Benchmark for C6H15N3OP2 (P-3)

Volume: calculated: r²SCAN+rVV10 8.65 Å³/atom | experiment: 9.28 Å³/atom (173 K, diffraction)